DFT results

Pb2HfTiO6 (P4mm) was studied in GGA-PBE (remark: without LO-TO splitting), where its top optical phonon equals 747 cm-1.

InGaSe₂ (R3m, #160) (uniaxially strained by +3% along [11̄00]) was studied in LDA (remark: without LO-TO splitting), where its top optical phonon equals 266 cm-1.

AgAl (P6̄m2, #187) was studied in PET-OMat-S (machine-learned potential) (remark: without LO-TO splitting), where its top optical phonon equals 248 cm-1.

Within GGA-PBEsol, HfZr2N3 (I4/mmm) (remark: without LO-TO splitting) is found to have a top optical phonon of 520 cm-1.

Within r²SCAN, MgPb2TeO6 (Fm-3m) (+1% biaxial strain in the (001) plane) (remark: without LO-TO splitting) is found to have a top optical phonon of 768 cm-1. In experiments on unstrained MgPb2TeO6 (Fm-3m), the highest zone-centre phonon is 761 cm⁻¹ (powder, Raman).

NiSi₂ (Fm3̄m, #225) (under uniaxial strain of -4.5% in the [001] direction, other dimensions fixed) was studied in GGA-PBEsol (remark: without LO-TO splitting), where its top optical phonon equals 399 cm-1.

Within SevenNet-0 (machine-learned potential), Hf₂TiNbN₄ (Cmmm, #65) (remark: without LO-TO splitting) is found to have a top optical phonon of 492 cm-1.

Within GGA-PBEsol, LaAu₂ (P6/mmm, #191) (remark: without LO-TO splitting) is found to have a top optical phonon of 137 cm-1.

InGaN₂ (R3̄m, #166) was studied in PBE+D4 (remark: without LO-TO splitting), where its top optical phonon equals 565 cm-1.

Within Stillinger-Weber (force field), a sheet of MoSTe (strained +2% along both in-plane axes) (remark: without LO-TO splitting) is found to have a top optical phonon of 481 cm-1.

HgMgS₂ (Cm, #8) was studied in PET-OMAD-S (machine-learned potential) (remark: without LO-TO splitting), where its top optical phonon equals 347 cm-1.

GaAlP2 (P-4m2) was studied in GFN1-xTB (tight binding) (remark: without LO-TO splitting), where its top optical phonon equals 370 cm-1.

YSc (P6̄m2, #187) ((0001) biaxial strain, ε = +2.4%) was studied in PET-MAD-S 1.6 (machine-learned potential) (remark: without LO-TO splitting), where its top optical phonon equals 171 cm-1.

TiW (Cmmm, #65) was studied in EAM (force field) (remark: without LO-TO splitting), where its top optical phonon equals 285 cm-1.

CsKCdSe₂ (P4̄m2, #115) was studied in MACE-MPA-0 (machine-learned potential) (remark: without LO-TO splitting), where its top optical phonon equals 127 cm-1.

Within PW91, α-Ti (P63/mmc) (+2.4% biaxial strain in the (0001) plane) (remark: without LO-TO splitting) is found to have a top optical phonon of 207 cm-1.